Calculations on Li2SiP2 (I-42d) with r2SCAN+rVV10 yield a volume of 17 Å³/atom. With DFT-r2SCAN, we obtain for vanadium tetraphosphide (C2/c, no. 15) a volume of 17 Å³/atom. With r2SCAN+U, we obtain for LiFe2NbO6 (R-3) a volume of 11 Å³/atom. With r2SCAN+rVV10, we obtain for PbInCl3 (R3c, no. 161) a volume of 29 Å³/atom. Calculations on phosphorus oxybromide (R3m, no. 160) with r2SCAN+rVV10 yield a volume of 30 Å³/atom. Measurements on POBr3 (Pnma) find a volume of 29.13 Å³/atom (diffraction). With r2SCAN+rVV10, we obtain for CaAu4Cd2 (I4/mmm, no. 139) a volume of 20 Å³/atom. Calculations on Na3VSeS3 (P21, no. 4) with r2SCAN+rVV10 yield a volume of 22 Å³/atom. With DFT-r2SCAN, we obtain for L21 Co2VSi a volume of 11 Å³/atom. Calculations on Y2CoAlO6 (R-3) with r2SCAN+U yield a volume of 10 Å³/atom. With DFT-r2SCAN, we obtain for RbMoO3 (Pm-3m, no. 221) a volume of 12 Å³/atom. Calculations on PbHgSnTe3 (R3m, no. 160) with r2SCAN+rVV10 yield a volume of 34 Å³/atom. With DFT-r2SCAN, we obtain for MgPdAl (P4/nmm) a volume of 17 Å³/atom. With DFT-r2SCAN, we obtain for Hf6CoAl2 (P-62m) a volume of 19 Å³/atom. Calculations on anti-K2NiF4-type Ca4As2O with DFT-r2SCAN yield a volume of 23 Å³/atom. Calculations on VMoH4 (P4/mmm) with DFT-r2SCAN yield a volume of 7 Å³/atom. Calculations on Cd3ZnAl8Te16 (P-4) with r2SCAN+rVV10 yield a volume of 32 Å³/atom. Calculations on HfGeTe (P4/nmm, no. 129) with DFT-r2SCAN yield a volume of 24 Å³/atom. Measurements on it find a volume of 21.22 Å³/atom (diffraction). With DFT-PBE, we obtain for LiTi2In2 (I4/mmm, no. 139) a volume of 19 Å³/atom. Calculations on TlAsO3 (P-31m) with DFT-HSE06 yield a volume of 21 Å³/atom. With r2SCAN+rVV10, we obtain for LiSrBi2Br (Pmmn, no. 59) a volume of 29 Å³/atom. Calculations on NaCu3Pb5 (P6/mmm) with DFT-r2SCAN yield a volume of 25 Å³/atom. With r2SCAN+rVV10, we obtain for YRh3B2 (P6/mmm, no. 191) a volume of 13 Å³/atom. With DFT-r2SCAN, we obtain for Ti5Sn3O (P63/mcm) a volume of 17 Å³/atom. Calculations on MgTi4N5 (Immm, no. 71) with DFT-r2SCAN yield a volume of 10 Å³/atom. Calculations on TlInBi (P63/mmc, no. 194) with DFT-r2SCAN yield a volume of 30 Å³/atom. With DFT-r2SCAN, we obtain for CaNiAl4 (Cmcm) a volume of 17 Å³/atom. With r2SCAN+rVV10, we obtain for In2S3 (R-3c) a volume of 22 Å³/atom. In experiments on In2S3 (R-3c), the volume is 21.83 Å³/atom (diffraction). With DFT-r2SCAN, we obtain for stillwellite-type barium borophosphate a volume of 13 Å³/atom. In the lab, BaBPO5 (P3121) shows a volume of 12.92 Å³/atom (diffraction). Calculations on LaNiAs (P63/mmc, no. 194) with DFT-PBEsol yield a volume of 20 Å³/atom. With DFT-HSE06, we obtain for ScIn3O6 (R3) a volume of 12 Å³/atom. With DFT-r2SCAN, we obtain for BiNbO4 (C2/c) a volume of 14 Å³/atom. Experimentally, BiNbO4 (P-1) has a volume of 13.55 Å³/atom (diffraction). With r2SCAN+rVV10, we obtain for Lu4Nb3VO16 (P2, no. 3) a volume of 11 Å³/atom.